When tetragonal MnPt₇ (I4/mmm) is calculated with r²SCAN, the formation energy from the elements is -0.3 eV/atom. We ran r²SCAN+D3(BJ)-ATM+SOC on Sr2ZnAl (R3m) and found that its density of states N(E) averaged over approximately E_F ± 0.2 eV is 0.904 states/eV per atom and its average electron speed at the Fermi level is 3.528 10⁵ m/s. When triclinic K₂LiInBr₂Cl₄ (P1) is calculated with GGA-PBEsol, the bulk elastic modulus is 11 GPa. We ran r²SCAN+rVV10 on HgBr2 (P3m1) and found that its average volume per atom is 29 Å^3/atom. In the lab, HgBr2 (Cmc21) shows a volume of 32.73 Å³/atom (diffraction). We ran HSE on rhombohedral ordered Mg₀.₆Zn₀.₄Se (R-3m) and found that its average volume per atom is 20 Å^3/atom. We ran vdW-DF2 on orthorhombic Nb₃CuAu₂Zn₆ (Cmmm) (ε_[010] = -2.4%, uniaxial) (remark: doubtful) and found that its total energy per atom referenced to zero strain is 1.258 meV/atom. We ran LDA on trigonal RbMgBiBr₆ (P312) (remark: doubtful: it relaxed to a cell whose proportions differ from the given one's by over 8%) and found that its formation energy from the elements is -1.5 eV/atom. When ZrIr2Zn (P4/mmm) (-1.5% biaxial strain in the (110) plane) is calculated with r²SCAN, the cell parameter a is 4.166 Å, the lattice parameter c is 3.511 Å, the density is 14.74 g cm⁻³, the ⟨d_NN⟩ is 2.724 Å, the shortest bond length from Zr to its first coordination sphere is 2.724 Å and the longest Zr–X distance (X = first-shell neighbor) is 2.986 Å.